compound	space group	system	functional	remark	result	measured
niobium pentoxide (Nb2O5)	No. 59	(010) in-plane biaxial strain of -3%	HSE06@PBE	-	theoretical bandgap energy 3.86 eV	unstrained Nb2O5 (orthorhombic, Pbam): band gap = 3.5 eV
fluorite titanium dioxide	No. 225	-	r²SCAN+SOC	-	effective mass of electrons 0.82 m0	TiO2 (anatase, I41/amd): electron mass = 1 m_e (smallest effective mass, slightly oxygen-deficient)
W3MoS7Se	No. 156	(0001) in-plane biaxial strain of -1%	PBE+D3(BJ)	-	V/N 17.4 Å³/atom	-
cubic Ca3PCl3	-	sheared by +2.4% between the [110] and [001] axes	DFT (PBEsol)	-	frequency of the lowest Γ-point optical mode (negative values denote imaginary frequencies) 65.62 1/cm; mean clamped-ion dielectric constant 4.636; polarization-averaged long-wavelength refractive index 2.153	-
InSc4N5	No. 166	-	DFT (PBEsol)	-	enthalpy of formation -1.64 eV/atom	-
cadmium iodide (CdI2)	-	two-dimensional structure	PET-MAD-S 1.6 (machine-learned potential)	-	average in-plane Young's modulus of the sheet 22.81 N/m	-
TiZr2S3Se3	No. 156	-	revTPSS	-	theoretical minimum direct band gap 0.313 eV	-
Ga3AlAs4	Pmm2	+1% biaxial strain in the (100) plane	DFT (PBEsol)	-	longest Ga bond length in the first coordination shell 2.474 Å; (100) out-of-plane strain -0.541 %	-
Cd4S2TeSe	No. 115	-	DFT (PBEsol)	-	V/N 27.8 Å³/atom	-
CaMgCuO3	No. 44	-	MACE-MPA-0 (machine-learned potential)	-	frequency of the lowest Γ-point optical mode (negative values denote imaginary frequencies) -190.9 1/cm	-
B2NP	No. 115	-	DFT-LDA	-	frequency of the lowest Γ-point optical mode (negative values denote imaginary frequencies) 408.8 1/cm	-
Bi3Sb2Te5	No. 166	at 3 GPa	DFT (PBEsol)	-	unit cell dimension a 4.713 Å; lattice constant c 45.80 Å; mass per unit volume 8.530 g/cm^3; avg. NN distance r_NN 3.112 Å; distance from antimony to the closest atom in its first coordination shell 3.080 Å; longest Sb bond length in the first coordination shell 3.103 Å	-
GeSi9	No. 119	-	DFT (PBE)	-	directional harmonic mean hole mass ⟨1/m_h*⟩⁻¹ 0.210 m0	-
W3MoTe8	P-6m2	+1.2% uniaxial strain along [11-20]	rev-vdW-DF2	doubtful	effective mass of electrons 0.48 m0	-
Nb3V2CN4	No. 38	(010) in-plane biaxial strain of +4.5%	DFT (r2SCAN)	-	longest Nb bond length in the first coordination shell 2.313 Å; (010) out-of-plane strain -2.150 %	-
gamma-stannous fluoride	No. 92	uniaxial strain ε = +3% along [001]	PET-OMat-S (machine-learned potential)	-	V/N 19.8 Å³/atom	unstrained SnF2 (P212121): volume = 18.11 Å³/atom (diffraction)
TiWO5	No. 26	-	revTPSS	doubtful	directional harmonic mean hole mass ⟨1/m_h*⟩⁻¹ 1.734 m0	-
YInAlN3	No. 156	(0001) in-plane biaxial strain of -2%	WC	-	directional harmonic mean hole mass ⟨1/m_h*⟩⁻¹ 0.677 m0	-
K2TiWO6	No. 38	-	DFT (PBE)	-	theoretical bandgap energy 0.26 eV	-
Sr3Hf2TaO9	No. 123	-	DFT-LDA	doubtful: it includes the strain energy of another functional's geometry	enthalpy of formation -3.52 eV/atom	-
LiMgH2	No. 123	at 10 GPa	r²SCAN+D3(BJ)	-	stiffness matrix element C13 30.67 GPa; stiffness matrix element C33 108.7 GPa; stiffness matrix element C44 14.32 GPa; Poisson's ratio from the Hill-averaged bulk and shear moduli 0.322; longitudinal sound speed in the polycrystalline material 8.544 km s⁻¹; shear sound speed (polycrystalline) 4.379 km s⁻¹	-
Cr2Co5Ge5	No. 63	-	DFT (PBE)	-	unit cell dimension a 4.834 Å; lattice parameter b 11.05 Å; lattice constant c 11.71 Å	-
AsGa2AlN4	P-42m	-	PET-OMat-S (machine-learned potential)	-	frequency of the lowest Γ-point optical mode (negative values denote imaginary frequencies) 145.2 1/cm	-
Al3GaN4	No. 221	-	LDA (VWN)	-	theoretical minimum direct band gap 1.847 eV	Al0.75Ga0.25N (alloy, wurtzite, P63mc): band gap = 5.25 eV (film, 300 K, deep-UV photoluminescence)